First-principles data

Task: estimate the HSE result for Pb<sub>2</sub>SnTiO<sub>6</sub> (P4/mmm, no. 123).
Answer: calculated smallest direct gap 3.483 eV

Q: What does r²SCAN give for NaHTeO<sub>4</sub> (P2<sub>1</sub>/c, no. 14)?
A: The volume is 13.4 Å³/atom.

Task: estimate the EAM (force field) result for Ni (I4/mmm, no. 139).
Answer: volume 10.9 Å³/atom
In experiments on Ni (Fm-3m), the volume is 10.94 Å³/atom (diffraction).

Task: estimate the GGA-PBE result for Y6TaNbO14 (C2/m) (-0.75% biaxial strain in the (010) plane).
Answer: longest distance from Y to its first shell of neighbours 2.636 Å and strain normal to the (010) plane 0.641 %

Q: What does DFT-LDA give for rock-salt ScN (at 5 GPa)?
A: The calculated band gap is 0.00 eV.
In the lab, ScN (Fm-3m) at ambient pressure shows a band gap of 0.9 eV.

Q: What does GGA-PBEsol give for Mg<sub>5</sub>ZnO<sub>6</sub> (P2/m, no. 10) (+0.75% shear strain between [001] and [100])?
A: The calculated smallest direct gap is 3.514 eV.

Q: What does PET-OMAD-S (machine-learned potential) give for Hf<sub>2</sub>Rh<sub>3</sub>Zn<sub>3</sub> (P4mm, no. 99)?
A: The bulk modulus is 147 GPa.

Task: estimate the MACE-MPA-0 (machine-learned potential) result for Fe<sub>6</sub>PtCo (P4/mmm, no. 123) (-3% biaxial strain in the (110) plane).
Answer: energy relative to the unstrained cell 13.11 meV/atom and mean in-plane stress, positive in tension -5.074 GPa

Q: What does PET-OMat-S (machine-learned potential) give for gamma-MoC (P-6m2, no. 187) (at 9 GPa) (remark: without LO-TO splitting)?
A: The top optical phonon is 609 cm-1.

Q: What does GGA-PBEsol give for MgZnGaAl<sub>3</sub>O<sub>8</sub> (R3m, no. 160) (-1.6% biaxial strain in the (0001) plane)?
A: The calculated smallest direct gap is 3.976 eV.

Task: estimate the SCAN result for Fe<sub>2</sub>PtPd (P4/mmm, no. 123).
Answer: net moment 1.77 μB/atom

Task: estimate the GGA-PBEsol result for SnSi<sub>5</sub> (P3m1, no. 156) (on the lattice of GeSi5).
Answer: bulk modulus 110 GPa

Q: What does PBE+U give for Ba<sub>2</sub>MnB<sub>6</sub>O<sub>12</sub> (R-3, no. 148)?
A: The energy of formation is -2.96 eV/atom.

Q: What does GGA-PBEsol give for AlGa2P3 (I-4m2)?
A: The hole mass (harmonic mean over directions) is 0.252 m_e.

Task: estimate the PBE+U result for KNi<sub>2</sub>F<sub>6</sub> (C2/c, no. 15).
Answer: lattice constant a 10.25 Å, lattice constant b 10.16 Å, lattice constant c 7.140 Å and β of the conventional cell 134.1 °

Q: What does r2SCAN+D3(BJ) give for ScCl (R-3m, no. 166) (on the lattice of YCl)?
A: The density of states within about 0.2 eV of the Fermi level is 1.325 states/eV per atom and the mean Fermi velocity is 1.349 10⁵ m/s.